La₂PtSe (space group #166)
functional: r2SCAN+rVV10
absorption of a small sphere in water (400 to 700 nm): 11 μm²/μm³
absorption of a small sphere in water (700 to 1350 nm): 14 μm²/μm³

SrRhPt (space group #74)
functional: r2SCAN
interband ε2 (0.5 eV): 38
interband ε2 (0.75 eV): 55
interband ε2 (1 eV): 47
interband ε2 (1.25 eV): 38
interband ε2 (1.5 eV): 35
interband ε2 (2 eV): 18

zavaritskite (bismuth oxide fluoride) (space group #129)
functional: r2SCAN
calculated least direct gap with spin-orbit coupling: 3.03 eV
measured: band gap = 3.64 eV (optical gap)

Ba₂CaBi₂CuF₁₄ (space group #15)
functional: r2SCAN+U
electrons per atom (filled shells, Ba 5p): 6.0
band centre from the valence band top (filled shells, Ba 5p): -9.72 eV
electrons per atom (filled shells, Bi 6s): 1.8
band centre from the valence band top (filled shells, Bi 6s): -6.90 eV
electrons per atom (filled shells, Bi 6p): 1.0
band centre from the valence band top (filled shells, Bi 6p): -3.80 eV